formula	symmetry	system	theory	remark	result	expt.
MnZn$_{3}$	P4/mmm	+2.25% biaxial (100) strain at constant perpendicular cell length	DFT (PBE)	-	net magnetization 0.00 μB per atom	-
In$_{2}$GaAlN$_{4}$	Pm	+1% [010] uniaxial strain	DFT (PBEsol)	-	electron effective mass 0.10 mₑ	-
Al$_{2}$CS	R3m	+1% [11$\bar{2}$0] uniaxial strain	PET-OMAD-S (machine-learned potential)	-	lowest zone-centre optic mode frequency (negative when imaginary) 141.1 1/cm	-
B6N5As	R32	at 1.5 GPa	DFT-LDA	-	electron effective mass 0.68 mₑ	-
hexagonal close-packed iridium	-	biaxial ε$_{∥}$ = -3%, (0001) plane	DFT (PBE)	-	volume 14.1 Å^3/atom	unstrained Ir (Fm-3m): volume 14.15 Å³/atom (diffraction)
TeMoO$_{6}$	P4/mbm	-	HSE06@PBE	-	calculated band gap 1.92 eV	-
MoSi3C4	P3m1	+3% shear strain between [11-20] and [1-100]	DFT-LDA	-	DOS within ~0.2 eV of E$_{F}$ 0.265 states/eV per atom	-
B27 titanium monosilicide	-	-	DFT (PBE)	-	DOS within ~0.2 eV of E$_{F}$ 0.313 states/eV per atom	-
CaMnBi$_{2}$	I$\bar{4}$m2	+4.5% [100] uniaxial strain	DFT (PBE)	doubtful	DOS within ~0.2 eV of E$_{F}$ 0.258 states/eV per atom	-
BaSrZr$_{2}$O$_{6}$	Pmm2	-	SevenNet-l3i5+D3(BJ) (machine-learned potential)	-	volume 14.9 Å^3/atom	-
ZrHf$_{3}$N$_{4}$	C2/m	-	DFT (PBEsol)	-	lowest zone-centre optic mode frequency (negative when imaginary) 122.3 1/cm	-
HfCo$_{6}$Ge$_{6}$	P6/mmm	biaxial ε$_{∥}$ = -2.4%, (0001) plane	PET-OMat-S (machine-learned potential)	-	volume 12.7 Å^3/atom	-